Computed values

When Gd2O3 (P-4m2) is calculated with DFT-PBEsol (remark: without LO-TO splitting), the ω_max(Γ) is 557 1/cm. Experimentally, Gd2O3 (Ia-3) has a highest zone-centre phonon of 569 cm⁻¹ (powder, Raman).
We ran DFT-PBE on CuInO2 (copper indium oxide) (No. 123) (under 12 GPa) and found that its lattice parameter a is 3.910 Å, its unit-cell parameter c is 2.952 Å, its mass per unit volume is 7.740 g/cm^3 and its average nearest-neighbor distance ⟨d_NN⟩ is 2.079 Å.
When cubic CsPbBr3 (No. 221) ((001)-plane biaxial strain: +1.5%, cell clamped out of plane) is calculated with AM05, the harmonic mean of the directional hole effective masses is 0.173 m0 and the mean in-plane stress (negative in compression) is 0.743 GPa. As measured, unstrained CsPbBr3 (Pnma) has a hole mass of 0.24 m_e (single crystal, angle-resolved photoelectron spectroscopy).
We ran DFT-PBEsol on InAuO (indium gold oxide) (No. 67) and found that its lattice parameter a is 6.201 Å, its length of lattice vector b is 8.485 Å, its unit-cell parameter c is 4.494 Å, its mass per unit volume is 9.208 g/cm^3 and its average nearest-neighbor distance ⟨d_NN⟩ is 2.119 Å.
When Ga3Al2SbAs4 (No. 160) is calculated with DFT-PBE, the cell volume per atom is 24.9 A^3/atom.
We ran DFT-r2SCAN on hexagonal WSi2 (No. 180) (biaxial ε_∥ = +0.75%, (10-10) plane) and found that its unit-cell parameter c is 6.661 Å, its mass per unit volume is 9.836 g/cm^3, its average nearest-neighbor distance ⟨d_NN⟩ is 2.578 Å, its min. W–1NN distance is 2.588 Å, its maximum first-shell bond length around tungsten is 2.683 Å and its lattice strain perpendicular to the (10-10) planes is -0.361 %. As measured, unstrained WSi2 (CrSi2 type (C40), P6222) has a density of 10.12 g/cm³ (X-ray density). As measured, unstrained WSi2 (CrSi2 type, hexagonal, P6222) has a = 4.614, c = 6.414 Å (300 K).
When SnGeSSe (No. 26) (biaxial ε_∥ = +1%, (001) plane) is calculated with HSE06@PBE, the calculated lowest direct bandgap is 1.402 eV.
When δ-MoN (P63mc) (+2.25% biaxial strain in the (0001) plane, other dimensions held) is calculated with DFT-PBE, the density of states within about 0.4 eV of the Fermi energy is 0.385 states/eV per atom.
We ran DFT-PBEsol on intermetallic Cr3Mn3Pt2 (No. 187) and found that its mass per unit volume is 12.43 g/cm^3, its average nearest-neighbor distance ⟨d_NN⟩ is 2.427 Å, its lattice parameter a is 5.213 Å, its unit-cell parameter c is 4.037 Å and its mean Cr-site bond distance (CN = 12) is 2.550 Å.
When MgSn2O3 (magnesium tin oxide) (No. 11) (under uniaxial strain of +1.2% in the [010] direction) is calculated with PBE+D3(BJ), the energy relative to the unstrained structure is 0.345 meV per atom and the applied uniaxial stress (σ > 0 for tension) is 0.589 GPa.
We ran DFT-r2SCAN on NbMo5N6 (niobium molybdenum nitride) (No. 12) (under uniaxial strain of +1.5% in the [001] direction) and found that its lattice parameter a is 12.45 Å, its length of lattice vector b is 2.852 Å, its unit-cell parameter c is 7.676 Å, its mass per unit volume is 8.889 g/cm^3, its average nearest-neighbor distance ⟨d_NN⟩ is 2.167 Å and its min. Mo–1NN distance is 2.153 Å.
When HfTi3O8 (hafnium titanium oxide) (No. 65) is calculated with DFT-PBE, the lattice parameter a is 6.622 Å, the length of lattice vector b is 6.666 Å, the unit-cell parameter c is 6.078 Å, the mass per unit volume is 5.572 g/cm^3, the average nearest-neighbor distance ⟨d_NN⟩ is 1.976 Å and the min. Ti–1NN distance is 1.954 Å.
When Cu3Se2Te (No. 156) ((0001)-plane biaxial strain: +2%, cell clamped out of plane) is calculated with RPBE, the density of states within about 0.4 eV of the Fermi energy is 0.364 states/eV per atom.
When YSc2InN4 (yttrium scandium indium nitride) (No. 119) is calculated with DFT-PBEsol (remark: doubtful), the mean clamped-ion dielectric constant is 10.67 and the directionally averaged long-wavelength refractive index is 3.267.
We ran MACE-MPA-0 (machine-learned potential) on Co6TaGeSi (No. 174) and found that its G_H is 59.02 GPa, its Young's modulus (Voigt–Reuss–Hill average) is 161.3 GPa, its single-crystal elastic constant C11 is 317.6 GPa, its single-crystal elastic constant C12 is 193.2 GPa, its single-crystal elastic constant C13 is 143.1 GPa and its single-crystal elastic constant C33 is 251.7 GPa.
We ran DFT-r2SCAN on Cu3NbSe2S2 (No. 35) (remark: doubtful) and found that its average electron effective mass is 1.11 m0.
We ran rev-vdW-DF2 on W3MoSe8 (P-6m2) and found that its lattice parameter a is 3.302 Å, its unit-cell parameter c is 26.21 Å, its mass per unit volume is 8.584 g/cm^3 and its average nearest-neighbor distance ⟨d_NN⟩ is 2.542 Å.
We ran DFT-PBE on CoMn3Te4 (cobalt manganese telluride) (No. 12) and found that its mass per unit volume is 7.074 g/cm^3, its average nearest-neighbor distance ⟨d_NN⟩ is 2.750 Å, its lattice parameter a is 13.93 Å, its length of lattice vector b is 4.070 Å, its unit-cell parameter c is 7.047 Å and its conventional-cell β is 120.4 °.
When CuInSe2 (P-4m2) (-1% biaxial strain in the (001) plane) is calculated with DFT-r2SCAN, the cell volume per atom is 24.4 A^3/atom. Experiment gives unstrained CuInSe2 (I-42d) a volume of 24.26 Å³/atom (diffraction).
When AuLiTe4 (gold lithium telluride) (No. 13) is calculated with PET-MAD-S 1.6 (machine-learned potential), the G_H is 9.39 GPa, the Young's modulus (Voigt–Reuss–Hill average) is 24.50 GPa, the Hill-averaged Poisson ratio is 0.305, the longitudinal wave velocity of the polycrystalline aggregate is 2.250 km s⁻¹, the transverse acoustic velocity v_T in polycrystalline form is 1.192 km s⁻¹ and the elastic Debye temperature θ_D is 127.8 K.
When Rb2Fe3HfF12 (rubidium iron hafnium fluoride) (No. 12) is calculated with PBE+U, the net magnetization is 0.22 μ_B/atom.
We ran DFT-PBE on InGaPSb (No. 160) and found that its density of states within about 0.2 eV of the Fermi energy is 0.146 states/eV per atom and its mean Fermi speed is 3.551 10⁵ m/s.
When rock-salt BiSe is calculated with LAK, the calculated E_g is 0.00 eV.
When InGaAl2O6 (indium gallium aluminum oxide) (No. 146) (under uniaxial strain of +1.2% in the [0001] direction) is calculated with DFT-PBEsol, the cell volume per atom is 9.8 A^3/atom.
When Ge3HfSn2O9 (No. 99) (cell parameters taken from Ge3HfTi2O9) is calculated with rVV10, the calculated E_g is 1.49 eV.
When BaPbTi2O6 (barium lead titanium oxide) (No. 25) is calculated with DFT-PBEsol, the cell volume per atom is 12.7 A^3/atom.
When intermetallic Fe3CoMn3 (No. 8) is calculated with MACE-MPA-0 (machine-learned potential), the cell volume per atom is 10.7 A^3/atom.
When clinoenstatite-type MgGeO3 (cell parameters taken from MgSiO3) is calculated with optB88-vdW, the average electron effective mass is 0.36 m0.
When a two-dimensional structure of Hf2Sn2TeS3Se4 is calculated with HSE06@PBE (remark: doubtful), the IP is 6.28 eV.
When scheelite SrWO4 (No. 88) (uniaxial [001] strain of +3.6%, laterally clamped) is calculated with DFT-PBEsol, the softest optical mode frequency at q = 0 (negative if unstable) is 64.83 1/cm, the mean clamped-ion dielectric constant is 3.539, the directionally averaged long-wavelength refractive index is 1.881 and the birefringence n_∥ − n_⊥ relative to the optic axis is 0.016. Experimentally, unstrained SrWO4 (scheelite, I41/a) has a refractive index of 1.9267 (single crystal, at 435.8 nm, in the basal plane, minimum deviation prism).
When stannite-type Cu2CdSnSe4 (biaxial ε_∥ = +1%, (001) plane) is calculated with DFT-r2SCAN, the energy relative to the unstrained structure is 0.853 meV per atom and the mean in-plane stress (negative in compression) is 0.610 GPa.
When Sb4S3Te3 (C2/m) (+1% biaxial strain in the (001) plane) is calculated with MACE-MPA-0+D3(BJ) (machine-learned potential), the energy relative to the unstrained structure is 0.752 meV per atom and the mean in-plane stress (negative in compression) is 0.414 GPa.